DFT results

Au2AgSn4 (R-3m) | PET-MAD-S 1.6 (machine-learned potential) | formation enthalpy: -0.05 eV/atom
cubic Y2CaO4 (Fd-3m, cubic) | MACE-MPA-0+D3(BJ) (machine-learned potential) | cell volume per atom: 15.9 Å³ per atom
Ti3Co2Cu2 (I4/mmm) | EAM (force field) | cell volume per atom: 14.0 Å³ per atom
trigonal PtTaHf2S8 (P3m1, trigonal) | rVV10 | lowest zone-centre optic mode frequency (negative when imaginary): 18.22 cm-1
rhombohedral ZrSHCl (R3m, rhombohedral) | mTASK (remark: doubtful) | hole effective mass mh* harmonically averaged over directions: 0.878 m0
cubic Hg3BeS4 (P-43m, cubic) | MACE-MPA-0 (machine-learned potential) | cell volume per atom: 23.1 Å³ per atom
orthorhombic Sn3Si5 (Pmm2, orthorhombic) | GFN1-xTB (tight binding) | lowest zone-centre optic mode frequency (negative when imaginary): 20.17 cm-1
monoclinic BiAg2LaS4 (P2/m, monoclinic) | MACE-MPA-0 (machine-learned potential) | G_VRH: 10.79 GPa | Hill-averaged Young's modulus: 30.43 GPa | Poisson's ratio (Hill): 0.411 | longitudinal wave velocity of the polycrystalline aggregate: 3.386 km s⁻¹ | polycrystalline shear wave velocity: 1.319 km s⁻¹ | Debye temperature from elastic constants: 156.2 K
monoclinic GaAlAg2O4 (C2/m, monoclinic) | DFT (PBEsol) | me*: 0.39 m0
PbO (Pnma) | rev-vdW-DF2 | cell volume per atom: 19.1 Å³ per atom [experiment: PbO (P4/nmm): volume 19.84 Å³/atom (diffraction)]
trigonal NiLaO6Cl (P312, trigonal) | LDA+U (remark: not the ground state) | maximum site-projected spin moment: 1.726 μB
rhombohedral BC2V6 (R-3, rhombohedral), (0001) in-plane biaxial strain of -0.5% | r2SCAN meta-GGA | density of states within about 0.2 eV of the Fermi energy: 0.702 states/eV per atom | strain-induced change in total energy: 0.921 meV per atom | average in-plane stress (tensile positive): -2.669 GPa
monoclinic Al2Ga4AsSb5 (C2, monoclinic), (001) in-plane biaxial strain of +1% | TASK | calculated minimum direct band gap: 1.214 eV
tetragonal SnFe7 (I4/mmm, tetragonal) | DFT (PBEsol) | density of states within about 0.2 eV of the Fermi energy: 0.874 states/eV per atom | near-EF spin polarization: -6.64 % | G_VRH: 78.50 GPa | Hill-averaged Young's modulus: 205.5 GPa | elastic constant C11: 316.6 GPa | elastic constant C12: 71.20 GPa
monoclinic Fe2BaAs4O14 (C2/c, monoclinic) | DFT (PBEsol) (remark: not the ground state) | maximum site-projected spin moment: 3.940 μB
hexagonal Cu6PtGe (P-6m2, hexagonal) | SCAN | density of states within about 0.2 eV of the Fermi energy: 0.287 states/eV per atom
tetragonal In8As7Sb (P-4m2, tetragonal) | r2SCAN meta-GGA | cell volume per atom: 29.3 Å³ per atom
trigonal CrLiTl2H6 (P-3m1, trigonal) | WC | net magnetic moment μ: 0.30 μB/atom
chalcopyrite MgSiN2 (I-42d, tetragonal), (001) in-plane biaxial strain of -2.4% | LAK | hole effective mass mh* harmonically averaged over directions: 1.719 m0 | strain-induced change in total energy: 8.483 meV per atom | average in-plane stress (tensile positive): -5.476 GPa
trigonal Sn6C5Si5 (P3m1, trigonal) | MACE-MPA-0 (machine-learned potential) (remark: without LO-TO splitting) | highest-frequency Γ mode without LO–TO splitting: 671 cm-1
KHfS2 (R-3m) | DFT (PBEsol) (remark: doubtful: two programs disagree under PBEsol) | cell volume per atom: 21.2 Å³ per atom
Cr2NiAg (P4/mmm) | DFT-LDA | density of states within about 0.4 eV of the Fermi energy: 1.102 states/eV per atom | G_VRH: 93.22 GPa | Hill-averaged Young's modulus: 240.9 GPa | max. Γ phonon freq. (computed cell): 291.8 cm-1 | maximum site-projected spin moment: 1.598 μB | MAE per atom (> 0 for easy axis): 0.023 meV per atom
rhombohedral SrB2PbS6 (R-3, rhombohedral) | LAK (remark: doubtful) | me*: 0.73 m0
tetragonal WTiCs2N4 (I-4, tetragonal) | MS-PBEl (remark: doubtful) | hole effective mass mh* harmonically averaged over directions: 0.473 m0
monoclinic Mo2SSe3 (Cm, monoclinic) | r²SCAN+rVV10 | minimum first-shell distance around Se: 2.492 Å | longest center-to-vertex distance in the Se coordination polyhedron: 2.642 Å
Ni5AgSe (P4/mmm), on the lattice of Pd5AgSe | HISS | calculated energy band gap: 0.00 eV
hexagonal ZnS (P63/mmc, hexagonal) | sX-LDA | calculated energy band gap: 2.06 eV [experiment: ZnS (phase not stated): band gap 3.6 eV (300 K)]
La2TaNbO8 (C2), -0.8% biaxial strain in the (100) plane | GW (G₀W₀@HSE06) | calculated energy band gap: 5.93 eV
triclinic Y4N2STeSe (P-1, triclinic), P-1 ordering, 60% unlike pairs | r2SCAN meta-GGA | formation enthalpy: -2.09 eV/atom
tetragonal Nb2WTaSi4Sb4 (I4mm, tetragonal) | r2SCAN meta-GGA | cell volume per atom: 18.0 Å³ per atom
tetragonal Ta2Ge (I4/mmm, tetragonal) | r2SCAN meta-GGA | cell volume per atom: 17.0 Å³ per atom
HfTi2Cr2N5 (R3m), -3.6% biaxial strain in the (10-10) plane, other dimensions held | r2SCAN meta-GGA (remark: doubtful) | strain-induced change in total energy: 55.95 meV per atom